Computed values

1. hexagonal Sr₂AgCuAs₂ in P6̄m2, hexagonal: AM05 cell volume per atom 23.2 Å³/atom
2. rhombohedral TiCrC<sub>2</sub> (titanium chromium carbide) in R3m, no. 160: hybrid DFT (HSE06) cell volume per atom 9.0 Å³/atom
3. tetragonal MnAl intermetallic in P4/mmm, no. 123: mBEEF (remark: doubtful) cell volume per atom 13.9 Å³/atom
4. half-Heusler ZrPdSn: DFT (r2SCAN) cell volume per atom 21.5 Å³/atom [experiment: volume 21.05 Å³/atom (diffraction)]